First-principles data

Calculations on L12 Fe$_3$Ga (sheared by +4.5% between the [001] and [110] axes) with DFT-HSE06 yield a density of states N(E) averaged over approximately E$_F$ ± 0.2 eV of 0.432 states/eV per atom, a degree of spin polarisation around E$_F$ of -41.08 %, a largest on-site spin moment of 3.000 μ_B, an energy relative to the unstrained structure of -2.270 meV/atom and a shear stress component of 2.184 GPa. Experimentally, unstrained Fe3Ga (Fm-3m) has an ordered moment of 2.5 μB (for Fe).

With DFT-PBEsol, we obtain for ScInSe$_2$ (P6$_3$/mmc) (remark: without LO-TO splitting) a highest phonon wavenumber at q = 0 (without LO–TO splitting) of 290 cm⁻¹.

With DFT-r2SCAN, we obtain for IrIn$_6$ (P4/mmm) (ε$_{biax}$ = -1.5% in the (110) plane) a unit-cell parameter a of 4.606 Å, a cell parameter along the c axis of 7.876 Å, a crystal density of 8.763 g/cc, a nearest-neighbor distance averaged over all atoms of 2.888 Å, a distance from iridium to the closest atom in its first coordination shell of 2.765 Å and a maximum first-shell bond length around iridium of 2.765 Å.

Calculations on SnHf4O9 (C2) with DFT-PBEsol yield a CBM effective mass of 1.71 m_0.

Calculations on TiPt$_2$S$_6$ (C2/m) with HSE06+D3(BJ) yield a calculated energy gap of 1.2 eV.

With SevenNet-0 (machine-learned potential), we obtain for Pb$_3$TeO$_4$I$_2$ (Amm2) a bulk modulus of 32 GPa.

With DFT-r2SCAN, we obtain for Pb$_3$ZnS$_4$ (Amm2) a crystal density of 6.858 g/cc, a nearest-neighbor distance averaged over all atoms of 2.591 Å, a unit-cell parameter a of 8.279 Å, a lattice constant b of 3.952 Å, a cell parameter along the c axis of 12.06 Å and a d$_{avg}$ (Zn site to first-shell neighbours) of 2.313 Å.

With DFT-PBEsol, we obtain for MgZnSSe (R3m) a V/N of 23 Å³ per atom.

Calculations on Cd$_3$ZnS$_4$ (Amm2) with DFT-r2SCAN yield a unit-cell parameter a of 4.055 Å, a lattice constant b of 8.146 Å, a cell parameter along the c axis of 11.55 Å, a crystal density of 4.623 g/cc and a nearest-neighbor distance averaged over all atoms of 2.440 Å.

Calculations on KLiCdSe2 (P3m1) (on the lattice of KLiCdS2) with DFT-HSE06 yield a calculated E$_g$ (direct) of 2.430 eV.

With DFT (LDA), we obtain for ScAs$_3$Se$_4$Te$_2$ (Cm) (remark: doubtful: the gap is so narrow that the bands may be inverted) a directionally averaged hole effective mass (harmonic mean) of 0.328 m_0.

Calculations on BaAgCl$_6$ (R$\bar{3}$m) with DFT-HSE06 (remark: without LO-TO splitting) yield a highest phonon wavenumber at q = 0 (without LO–TO splitting) of 252 cm⁻¹.

Calculations on MnMoS4 (P2/m) with rev-vdW-DF2+SOC yield a net magnetic moment μ of 0.5 Bohr magnetons per atom.

With r²SCAN+D3(BJ), we obtain for ZrNb$_2$TaS$_8$ (P3m1) (remark: doubtful: two programs disagree under rVV10) a density of states N(E) averaged over approximately E$_F$ ± 0.4 eV of 0.533 states/eV per atom.

Calculations on KBe4Sb3 (P4/mmm) with DFT-PBEsol yield a C$_{44}$ of 12.53 GPa, a Poisson's ratio ν$_H$ in the Hill approximation of 0.371, an aggregate compressional wave velocity V$_P$ of 3.363 km s⁻¹, a polycrystalline transverse sound velocity of 1.523 km s⁻¹ and a Debye temperature from elastic constants of 184.6 K.

With SevenNet-0 (machine-learned potential), we obtain for Heusler FeCo$_2$Ge (remark: without LO-TO splitting) a highest phonon wavenumber at q = 0 (without LO–TO splitting) of 214 cm⁻¹.

Calculations on PdGeSe$_4$ (P2/m) with rVV10 (remark: without LO-TO splitting) yield a highest phonon wavenumber at q = 0 (without LO–TO splitting) of 232 cm⁻¹.

Calculations on Pd$_4$Cu$_3$ (R3) with SevenNet-0 (machine-learned potential) (remark: without LO-TO splitting) yield a highest phonon wavenumber at q = 0 (without LO–TO splitting) of 192 cm⁻¹.

Calculations on Ca$_2$Cd$_3$ZnO$_6$ (C2) with BLYP (remark: doubtful) yield a directionally averaged hole effective mass (harmonic mean) of 2.269 m_0.

With DFT-PBEsol, we obtain for Rb2HgO2 (I4/mmm) (remark: without LO-TO splitting) a highest phonon wavenumber at q = 0 (without LO–TO splitting) of 614 cm⁻¹.

With r²SCAN+D4, we obtain for ZnAgCl$_3$ (P$\bar{3}$1m) (remark: doubtful) a directionally averaged hole effective mass (harmonic mean) of 2.479 m_0.

With DFT-r2SCAN, we obtain for ScZrSi2Bi2 (P4mm) a V/N of 22 Å³ per atom.

Calculations on MoTi2Al (Fm-3m) with DFT-HSE06 (remark: doubtful: it includes the strain energy of another functional's geometry) yield a formation energy from the elements of -0.4 eV per atom.

Calculations on GeC$_2$O$_4$ (C2/c) with DFT (LDA) yield a calculated E$_g$ (direct) of 2.383 eV.

Calculations on Mn$_2$OSe (I$\bar{4}$2d) (using the Cd$_2$OSe cell parameters) with DFT-PBEsol yield a lowest zone-center optical phonon frequency (negative if imaginary) of 84.18 cm⁻¹.

With DFT-PBEsol, we obtain for Zr$_2$MnCo$_6$Sn$_3$ (Immm) a lowest zone-center optical phonon frequency (negative if imaginary) of 99.12 cm⁻¹.

Calculations on LiSi$_2$P$_3$ (Imm2) with rev-vdW-DF2 (remark: without LO-TO splitting) yield a highest phonon wavenumber at q = 0 (without LO–TO splitting) of 509 cm⁻¹.

Calculations on W$_2$MoAl (P4$_2$/mmc) with DFT-PBEsol yield a formation energy from the elements of -0.1 eV per atom.

With SOGGA11, we obtain for In4GaBSb6 (C222) a calculated energy gap of 0.0 eV.

With DFT (LDA), we obtain for Hf4Se4Te3S (P3m1) (remark: doubtful: it includes the strain energy of another functional's geometry) a formation energy from the elements of -1.2 eV per atom.

With AM05, we obtain for Ga3Al3P4As2 (Pmm2) (remark: doubtful: it includes the strain energy of another functional's geometry) a formation energy from the elements of -0.4 eV per atom.

Calculations on BiSbSeTe$_2$ (P2/m) with r²SCAN+D3(BJ) yield a crystal density of 6.905 g/cc, a nearest-neighbor distance averaged over all atoms of 2.999 Å, a unit-cell parameter a of 7.371 Å, a lattice constant b of 4.246 Å, a cell parameter along the c axis of 10.51 Å and an interaxial angle β in the conventional cell of 103.6 °.